Computed values

Cu3SbSe4 [I-42m] by r2SCAN meta-GGA → volume 22.6 Å³/atom; vs experiment: volume 22.59 Å³/atom (diffraction)
SrTa6O16 [Cm], gap: own, wavelength: 589, thickness: 500 by r2SCAN with independent particles and r2SCANh's gap, at 589 nm → refractive index at 589 nm, if that lies below the direct gap 2.20, birefringence at 589 nm, if that lies below the direct gap 0.235
V2P (divanadium phosphide) [Pnma], (112) slab by r2SCAN meta-GGA → surface energy 1.99 J/m2
Lu2SnO5 [Cmcm] by r2SCAN+rVV10 → density 7.77 g/cm³, energy above competing phases 73 meV/atom, cohesive energy 6.49 eV/atom
Sc2TeSe2 [Immm] by r2SCAN meta-GGA → electronic permittivity by r2SCAN 9.80
In3O4 [Fd-3m] by r2SCAN meta-GGA → formation energy -1.65 eV/atom
CuCd2GaTe4 [I-4], temperature: 300 by r2SCAN+rVV10 → lattice thermal conductivity in its best direction at 300 K by the Boltzmann equation in r2SCAN 4.79 W/(m K), mean lattice thermal conductivity with one isotope of each element at 300 K by the Boltzmann equation in r2SCAN 4.67 W/(m K), share of the heat-carrying phonons' scattering that is by four-phonon collisions at 300 K by the Boltzmann equation in r2SCAN 20.4 %, free path beyond which half of the heat is carried at 300 K by the Boltzmann equation in r2SCAN 156.8 nm, lattice thermal conductivity along a at 300 K by the Boltzmann equation in r2SCAN 4.79 W/(m K), lattice thermal conductivity along b at 300 K by the Boltzmann equation in r2SCAN 4.79 W/(m K)
In2SiO5 [Pnnm] by r2SCAN meta-GGA → lattice thermal conductivity in its best direction at 300 K by the Boltzmann equation in r2SCAN 7.38 W/(m K)
Hf5Sn3B [P6_3/mcm] by r2SCAN meta-GGA → bulk modulus 125 GPa
LaTaN3 [P21/c] by r2SCAN meta-GGA → electronic permittivity by r2SCAN 10.16
Cd2SiO4 (cadmium orthosilicate) [Imma] by HSE06 hybrid DFT → calculated band gap 2.81 eV
η-phase (Nb3Ni2Si) by anisotropic Eliashberg theory in r2SCAN → superconducting temperature by anisotropic Eliashberg theory in r2SCAN, with any correction for spin-orbit coupling 4.0 K
CuMnO2 [C2/m] by Boltzmann equation in r2SCAN+U (remark: without scattering by spins) → ratio of the best direction's lattice thermal conductivity to the worst's at 300 K by the Boltzmann equation in r2SCAN+U 3.05, lattice thermal conductivity in r2SCAN+U at 300 K in the worst direction 10.23 W/(m K), mean lattice thermal conductivity at 300 K by the Boltzmann equation in r2SCAN+U 23.36 W/(m K)
Ca2TiO4 [P4_122] by r2SCAN meta-GGA → lattice thermal conductivity in its best direction at 300 K by the Boltzmann equation in r2SCAN 5.59 W/(m K)
Tm6Ni2Pb [Immm] by r2SCAN meta-GGA → width of the hyperbolic range of photon energy 0.00 eV, chroma C* 3, lightness L* 77, redness a* 1, yellowness b* 3, least plasma energy over polarisations 1.27 eV
Cr3Mn8Si8 [Pnma] by r2SCAN meta-GGA → density 5.82 g/cm³, energy above competing phases 45 meV/atom, cohesive energy 4.16 eV/atom, states at Fermi level 0.44 per eV per atom
PbMg2O4 [Fd-3m] by r2SCAN meta-GGA → density 6.39 g/cm³, energy above competing phases -2 meV/atom, cohesive energy 4.63 eV/atom
V2AlC MAX phase [P63/mmc] by GGA-PBEsol → resistivity at 300 K of a square wire 8 nm wide 21.0 μΩ cm
Na2USe3 [C2/m] by r2SCAN+U (remark: the magnetic order is undecided) → net magnetic moment 0.33 μB/atom
Ti3Ru4Si [Im-3m], start: PBEsol by G0W0 from PBEsol → lifetime of electrons at 2 eV by G0W0 from PBEsol 10.9 fs, inelastic mean free path of electrons at 2 eV by G0W0 from PBEsol 2.8 nm, lifetime of holes at 2 eV by G0W0 from PBEsol 18.5 fs, inelastic mean free path of holes at 2 eV by G0W0 from PBEsol 5.1 nm, inelastic mean free path of electrons at 5 eV by G0W0 from PBEsol 1.1 nm
TiSn9O20 [C2/m] by HSE06 hybrid DFT → calculated band gap with spin-orbit coupling 3.35 eV
MgGaVO4 [P4_122] by r2SCAN+U → largest atomic moment 1.51 μB, magnetisation 0.00 T, lead of parallel spins over the best other order -53 meV per magnetic atom
Nb4Cr2Si5 [Ibam] by GGA-PBEsol → bulk modulus 213 GPa
D022 tantalum trialuminide by r2SCAN meta-GGA → spin polarisation of the current, negative for the minority spin 0.00 %, lowest plasma frequency of any direction 1.88 eV, highest plasma frequency of any direction 1.95 eV, resistivity times mean free path 58.5 10⁻¹⁶ Ω m², resistivity times mean free path, along the best axis 50.1 10⁻¹⁶ Ω m², resistivity times mean free path, along the worst axis 63.9 10⁻¹⁶ Ω m²